Simulation summary

Crystal; Space group; Case; Functional; Remark; Result; lab value
InMnAu2; Fm-3m; -; LDA; -; theoretical band gap 0.0 eV; -
chalcopyrite ZnGeP2; -; -1.5% biaxial strain in the (110) plane, other dimensions held; TASK; -; theoretical band gap 1.8 eV; unstrained ZnGeP2 (I-42d): band gap = 2.2 eV
CrTi3C2N2; P3m1; -; HISS+SOC; -; theoretical band gap 0.0 eV; -
wolframite-type MoNiO4; -; -; r2SCAN; -; "crystallographic density Dx 5.761 g/cm3; average nearest-neighbour interatomic distance 1.864 Å; lattice parameter along the a axis 4.572 Å; lattice constant b 5.668 Å; c 4.865 Å; β (conventional cell) 90.84 °"; -
hexagonal CoHf6Se2; P-62m; +0.8% uniaxial strain along [1-100]; r2SCAN; -; atomic volume 19 Å³ per atom; -
tetragonal CuNiAsO; P4/nmm; -; PET-OMAD-S (machine-learned potential); -; "elastic tensor component C44 3.93 GPa; Poisson's ratio (Hill) 0.428"; -
cubic VKBr6; F-43m; -; PET-OMat-S (machine-learned potential); -; "isotropic shear modulus μ (Hill approximation) 2.03 GPa; aggregate Young's modulus Y (VRH) 5.54 GPa; elastic tensor component C11 8.43 GPa; elastic tensor component C12 5.86 GPa; elastic tensor component C44 2.77 GPa; Poisson's ratio (Hill) 0.363"; -
C15 Al2Ho; -; -; PBEsol; not the ground state; atomic volume 20 Å³ per atom; -
W3MoSe8; P-6m2; -; PET-OMat-S (machine-learned potential); doubtful: it includes the strain energy of another functional's geometry; formation enthalpy -0.6 eV atom⁻¹; -
orthorhombic CuZr3N; Cmcm; -; HSEsol; -; DOS within ~0.2 eV of EF 0.494 states/eV per atom; -
orthorhombic AlGa2As3; Cmc21; -1.5% uniaxial strain along [100]; PBEsol; -; theoretical band gap 0.8 eV; -
CSe2; Cmce; -; BEEF-vdW; -; median photon energy hν for optical transitions 3.342 eV; -
V2TiS4Se2; P3m1; on the lattice of V2CrS4Se2; rev-vdW-DF2; -; "DOS within ~0.2 eV of EF 0.597 states/eV per atom; spin polarization ratio near the Fermi energy -25.02 %; maximum spin magnetic moment on a single atom 0.696 Bohr magnetons"; -
triclinic GaAgSO; P1; P1 order with 55% unlike pairs; HSE06; doubtful: a label or description may not fit the structure that was computed; median photon energy hν for optical transitions 7.450 eV; -
MgScRhPt; P42/mmc; -; r2SCAN; -; DOS within ~0.4 eV of EF 0.284 states/eV per atom; -
hexagonal CrSe; P63/mmc; -; r2SCAN; -; "DOS within ~0.2 eV of EF 0.357 states/eV per atom; spin polarization ratio near the Fermi energy 99.46 %; maximum spin magnetic moment on a single atom 3.572 Bohr magnetons"; ordered moment = 2.9 μB (powder, for Cr, in the basal plane, neutron diffraction)
ScAlSi2; P-3m1; -; MACE-MPA-0 (machine-learned potential); -; "elastic tensor component C44 41.44 GPa; Poisson's ratio (Hill) 0.342; speed of sound (longitudinal, polycrystalline) 6.510 km s⁻¹; polycrystalline transverse sound velocity 3.193 km s⁻¹; ΘD (elastic) 407.4 K"; -
rhombohedral UCsF6; R-3; -; SOGGA; -; compression modulus 11 GPa; -
cubic PbO; Fm-3m; -; LDA; -; "speed of sound (longitudinal, polycrystalline) 3.781 km s⁻¹; polycrystalline transverse sound velocity 1.847 km s⁻¹; ΘD (elastic) 241.5 K"; -
Ruddlesden–Popper Ti2Sr3O7; I4/mmm; -4.5% biaxial strain in the (110) plane; HSE06; -; theoretical band gap 3.4 eV; unstrained Ti2Sr3O7 (I4/mmm): band gap = 3.44 eV (powder, 295 K, diffuse reflectance)
tetragonal CrMo8; I4/mmm; -; LDA; -; theoretical band gap 0.0 eV; -
Ta8Mo; I4/mmm; -; SevenNet-l3i5 (machine-learned potential); without LO-TO splitting; highest phonon wavenumber at q = 0 (without LO–TO splitting) 168 cm^-1; -
orthorhombic AgCoW2; Pmm2; at 2 GPa; r2SCAN; -; "lattice parameter along the a axis 2.694 Å; lattice constant b 4.400 Å; c 4.884 Å; crystallographic density Dx 15.33 g/cm3; average nearest-neighbour interatomic distance 2.677 Å; distance from silver to the closest atom in its first coordination shell 2.673 Å"; -
monoclinic CaSe2O5; C2/c; -; r2SCAN; doubtful: it includes the strain energy of another functional's geometry; formation enthalpy -1.6 eV atom⁻¹; -
orthorhombic Fe5PdB2; Immm; spins ferromagnetic; HSE06; -; net magnetization 1.6 μB/atom; -
trigonal Al3Fe2; P-3m1; -; r2SCAN; "not the ground state; doubtful"; formation enthalpy -0.2 eV atom⁻¹; -
orthorhombic FeScC2; Amm2; +0.8% biaxial strain in the (001) plane; HISS; -; net magnetization 0.5 μB/atom; -
triclinic C18H14O2Se2; P-1; -; r²SCAN+D3(BJ); -; atomic volume 11 Å³ per atom; -
orthorhombic CuCo2Ca2O5; Amm2; -; r2SCAN; -; "DOS within ~0.2 eV of EF 0.241 states/eV per atom; spin polarization ratio near the Fermi energy -48.58 %; maximum spin magnetic moment on a single atom 2.332 Bohr magnetons"; -
rhombohedral TaLiSe3; R3c; -; HSE06; -; electron band mass 0.47 mₑ; -
orthorhombic Nb3Zr3N4O6; Amm2; -; HSE06; doubtful: the average over energy may be far from the value at the Fermi level itself, and can even change the other way; DOS within ~0.4 eV of EF 0.149 states/eV per atom; -
rhombohedral Mo2O3; R-3c; +2% uniaxial strain along [11-20], other dimensions held; PBEsol+DMFT; -; "long-time d-shell moment in the paramagnet (maximum over sites) 0.047 Bohr magnetons; max. d-shell μ_inst 1.633 Bohr magnetons; ratio of the quasiparticle effective mass to the band mass 1.150"; -